Computed values

## HgBa2O2Br2 [C2/m], ε_[001] = +1.2%, uniaxial
GGA-PBEsol results
remark: without LO-TO splitting
highest phonon wavenumber at q = 0 (without LO–TO splitting): 583 cm-1

## TiHf2S5Se [Cm], ε_[100] = +3%, uniaxial
PET-OMAD-S+D3(BJ) (machine-learned potential) results
remark: without LO-TO splitting
highest phonon wavenumber at q = 0 (without LO–TO splitting): 339 cm-1

## AlRbF4 [P4/mmm]
r²SCAN results
formation energy: -3.65 eV/atom

## Sc5LuN6 [P-3m1]
PET-MAD-S 1.6 (machine-learned potential) results
polycrystalline shear modulus in the Voigt-Reuss-Hill approximation: 166.2 GPa
VRH Young's modulus: 388.0 GPa
c11: 415.2 GPa
c12: 84.74 GPa
c13: 81.77 GPa
c33: 422.2 GPa

## GaKSe2 [I4/mcm], at the lattice parameters of KGaPo2
r²SCAN results
remark: without LO-TO splitting
highest phonon wavenumber at q = 0 (without LO–TO splitting): 229 cm-1

## CoSi2 [I4/mcm], P = 4.5 GPa
optB88-vdW results
atomic volume: 12.0 Å3/atom
observed: CoSi2 (Fm-3m) at ambient pressure: volume = 12.87 Å³/atom (diffraction)

## In2Au4YLa5 [I4mm]
HSE06 results
formation energy: -0.74 eV/atom

## Sr3AsBr3 [Pm-3m], at the lattice parameters of Sr3SbBr3
GGA-PBEsol results
remark: without LO-TO splitting
highest phonon wavenumber at q = 0 (without LO–TO splitting): 126 cm-1

## ScFe2MoN [P4/mmm]
r²SCAN results
remark: not the ground state
atomic volume: 12.8 Å3/atom

## MgCa2S3 [Cc]
HSE06 results
theoretical E_g (direct): 4.577 eV

## Cr6Ta3ZrHf2 [Cmmm]
GGA-PBEsol results
formation energy: 0.12 eV/atom

## TiNb2Al2 [P4/mbm]
GGA-PBEsol results
formation energy: -0.26 eV/atom